Calculated properties

r²SCAN gives ScTiMn2Cu8Ga4 (space group I4/mmm, No. 139) an energy of formation of -0.2 eV per atom.
PBEsol+DMFT gives NbIr2Al (space group Fm-3m) a largest lasting moment of a d shell in the paramagnet of 0.177 μB, a largest instantaneous moment of a d shell of 1.672 μB and a mass enhancement of the quasiparticles of 1.045.
MACE-MPA-0 (machine-learned potential) gives Al3ScO6 (space group R-3, No. 148) a volume of 10 Å³ per atom.
DD-RSH-CAM gives C6H5BrN2 (space group P-1, No. 2) a calculated smallest direct gap of 4.664 eV.
HSE06+D3 predicts that carbon diselenide (CSe2) (space group P42/mnm, No. 136) (at 1 GPa) has a volume of 29 Å³ per atom.
r²SCAN gives Sn4SO7 (space group R3, No. 146) (+4.5% shear strain between [0001] and [1-100]) an energy relative to the unstrained cell of 6.605 meV/atom and a shear stress of 3.867 GPa.
MACE-MPA-0 (machine-learned potential) gives Ni3Ag6In2 (space group C2/m, No. 12) a shear modulus (Hill average) of 26.19 GPa, a Young's modulus (Hill average) of 72.04 GPa, a Poisson's ratio (Hill average) of 0.376, a longitudinal speed of sound in a polycrystal of 3.692 km/s, a transverse speed of sound in a polycrystal of 1.648 km/s and an elastic Debye temperature of 217.5 K.
M11 predicts that C4Cl3CoO4Sn (space group R3, No. 146) has a calculated band gap of 9.8 eV.
r2SCAN+D3(BJ) gives HfO3 (space group Cmcm, No. 63) (remark: doubtful) a hole mass (harmonic mean over directions) of 3.363 m_e.
HSE gives ScSnH5 (space group Immm, No. 71) a calculated band gap of 0.0 eV.
MS-PBEl gives CoNi3 (space group I4/mmm) a net moment of 1.0 μB per atom. As measured, Co0.25Ni0.75 (alloy, fcc, Fm-3m) has a saturation moment per atom of 0.876 μB (298 K).
SevenNet-0+D3(BJ) (machine-learned potential) predicts that Al3GaS4F4 (space group P3m1, No. 156) has an elastic constant C44 of 6.59 GPa and a Poisson's ratio (Hill average) of 0.298.
GGA-PBEsol predicts that MoRe2B4 (space group Immm, No. 71) has an energy of formation of -0.3 eV per atom.
r2SCAN+rVV10 gives Ni2W2S3Se5 (space group P3m1, No. 156) (on the lattice of Sn2W2S3Se5) a mean distance to the nearest neighbour of 2.439 Å and a mean distance from the Ni site to its 6 nearest neighbours of 2.378 Å.
GFN1-xTB (tight binding) predicts that GaAl2P3 (space group P3m1) (+0.8% uniaxial strain along [0001]) has a lowest optical phonon at the zone centre (negative if imaginary) of 73.84 cm⁻¹.
HSEsol gives Co2AlSi (space group Fm-3m) (spins alternating (110) planes) a calculated band gap of 0.0 eV.
r2SCAN0 gives ZnSnP14 (space group Pnma, No. 62) (+3% uniaxial strain along [010], other dimensions held) a calculated smallest direct gap of 2.788 eV. As measured, unstrained ZnSnP14 (Pnma) has a band gap of 1.6 eV.
PBE0@PBE gives WTeO6 (space group Cmmm, No. 65) (+1.6% biaxial strain in the (100) plane) a calculated band gap of 3.3 eV.
HSE predicts that MgZr2Pt4Zn (space group R3m) (R3m order with 25% unlike pairs) (remark: doubtful: it includes the strain energy of another functional's geometry) has an energy of formation of -1.0 eV per atom.
PBEsol+DMFT gives Sc2Ti6N (space group Fm-3m) (-3% uniaxial strain along [001]) a largest lasting moment of a d shell in the paramagnet of 0.236 μB, a largest instantaneous moment of a d shell of 1.677 μB and a mass enhancement of the quasiparticles of 1.243.
HSE06+D3 predicts that C7H7IN2O (space group P-1, No. 2) (at 2 GPa) has a calculated band gap of 4.6 eV.
GGA-PBEsol gives Li3Ge (space group Fm-3m, No. 225) a bulk modulus of 35 GPa.
GGA-PBEsol predicts that TaCo2Ni (space group I-4m2, No. 119) has a volume of 12 Å³ per atom.
GGA-PBEsol predicts that niobium monosulfide (NbS) (space group P-6m2, No. 187) has a density of states within about 0.2 eV of the Fermi level of 0.595 states/eV per atom and a mean Fermi velocity of 5.864 10⁵ m/s.
AM05 predicts that CsCdCoH6 (space group P312) (at 9 GPa) (remark: doubtful) has a hole mass (harmonic mean over directions) of 7.402 m_e.
GGA-PBEsol gives Sc2Ru3Co (space group R-3m, No. 166) (-1% uniaxial strain along [0001]) a density of states within about 0.2 eV of the Fermi level of 0.925 states/eV per atom, a spin polarisation near the Fermi level of -22.97 %, a largest spin moment on one atom of 0.622 μB, a magnetocrystalline anisotropy (positive for an easy axis) of 0.029 meV/atom, a magnetocrystalline anisotropy per volume (positive for an easy axis) of 0.309 MJ/m³ and an orbital moment of the most magnetic element of 0.069 μB.
HSE predicts that lithium aluminum selenide (LiAlSe2) (space group I-42d, No. 122) (on the lattice of LiGaSe2) has a calculated band gap of 4.0 eV. In the lab, unstrained LiAlSe2 (Pna21) shows a band gap of 3.6 eV (powder, optical band gap).
r²SCAN predicts that Ga2Al4As3Sb3 (space group P3m1, No. 156) has a bulk modulus of 62 GPa.
vdW-DF gives InB4P2As3 (space group Imm2, No. 44) a density of states within about 0.2 eV of the Fermi level of 0.148 states/eV per atom.
DFT-LDA gives Co5PtAl6 (space group Cmmm, No. 65) a density of states within about 0.4 eV of the Fermi level of 0.565 states/eV per atom, a spin polarisation near the Fermi level of 9.50 % and a largest spin moment on one atom of 0.207 μB.
HSE predicts that Cu3SbS4 (space group P-43m) (P-42m order) (remark: doubtful: a label or description may not fit the structure that was computed) has a density of states within about 0.4 eV of the Fermi level of 0.122 states/eV per atom.
HSE gives Ga4Al3NAs6 (space group R3m, No. 160) a calculated band gap of 0.5 eV.